| formula | symmetry | system | theory | remark | top optical phonon [cm⁻¹] | measured |
|---|---|---|---|---|---|---|
| monoclinic LaNbO4 (lanthanum niobate) | P2/c | - | r²SCAN | without LO-TO splitting | 787 | LaNbO4 (monoclinic fergusonite, C2/c): highest zone-centre phonon 803.4 cm⁻¹ (powder, 300 K, Raman spectroscopy) |
| tetragonal ScSbSe | P4/nmm | +4.5% [001] uniaxial strain, lateral dimensions fixed | MACE-MPA-0 (machine-learned potential) | without LO-TO splitting | 187 | - |
| I3F | Cmc21 | - | r2SCAN+D3(BJ) | without LO-TO splitting | 412 | - |
| tetragonal InBN2 | P-4m2 | (110) biaxial strain, ε = -0.75% | r²SCAN | without LO-TO splitting | 898 | - |